First-principles data

formula & symmetry & lab value & functional & bulk modulus B [GPa] \\
\hline
InGa$_{3}$As$_{3}$Sb & Cm, #8 & - & PET-OMAD-S (machine-learned potential) & 55 \\
LaRu$_{3}$B$_{2}$ & P6/mmm, #191 & - & PET-MAD-S 1.6 (machine-learned potential) & 185 \\
HfZr$_{2}$Ta$_{3}$N$_{6}$ & P$\bar{6}$2m, #189 & - & PET-OMAD-S (machine-learned potential) & 271 \\
BaSrCuO$_{3}$ & Pmmn, #59 & - & SevenNet-l3i5 (machine-learned potential) & 87 \\
SiGe3C4 & Pm-3m & - & GFN1-xTB (tight binding) & 184 \\
ordered Al$_{0.5}$Ga$_{0.5}$F$_{3}$ & R$\bar{3}$, #148 & - & PBE & 37 \\
In2Ga2P3As & Amm2 & - & PET-OMat-S (machine-learned potential) & 61 \\
Co2TiSnO6 & R3 & - & rigid-ion Morse (force field) & 148 \\
L12 Ag$_{3}$Au & Pm$\bar{3}$m, #221 & - & EAM (force field) & 113 \\
Co2NiCu2Al5 & P4mm & - & PET-OMat-S (machine-learned potential) & 143 \\
BiSbTeSe$_{2}$ & R3m, #160 & BiSbTeSe2 (alloy, R-3m): bulk modulus = 46.5 GPa (high-pressure X-ray diffraction) & PET-OMat-S+D3(BJ) (machine-learned potential) & 33 \\
BaSrGaVO$_{6}$ & F$\bar{4}$3m, #216 & - & PET-MAD-S 1.6 (machine-learned potential) & 173 \\
InAlGa2O6 & R3 & - & PBEsol & 205 \\
ordered HgSe$_{0.4}$Te$_{0.6}$ & C2, #5 & - & PET-OMat-S+D3(BJ) (machine-learned potential) & 42 \\
NbSb$_{3}$O$_{10}$ & Cm, #8 & - & SevenNet-0 (machine-learned potential) & 98 \\
FePtPdNi & Pmmm, #47 & - & PBEsol & 224 \\
Ba$_{4}$TiNbSn$_{2}$O$_{12}$ & I4/mmm, #139 & - & MACE-MPA-0 (machine-learned potential) & 129 \\
CoAgCu$_{2}$ & P4/mmm, #123 & - & PET-OMat-S (machine-learned potential) & 132 \\
Mg$_{3}$CdZn$_{2}$O$_{6}$ & P3m1, #156 & - & PBEsol & 163 \\
zinc-blende InAs & F-43m & bulk modulus = 60 GPa (zincblende) & r²SCAN & 56 \\
In3Ga2AsSb4 & R3m & - & PBE & 41 \\
CaZn3Pd2 & Cmmm & - & PET-OMat-S (machine-learned potential) & 84 \\
ordered Ta$_{0.5}$Nb$_{0.5}$W$_{6}$ & Cmmm, #65 & - & PET-MAD-S 1.6 (machine-learned potential) & 217 \\
LaYTa$_{2}$O$_{8}$ & P2, #3 & - & SevenNet-l3i5 (machine-learned potential) & 123 \\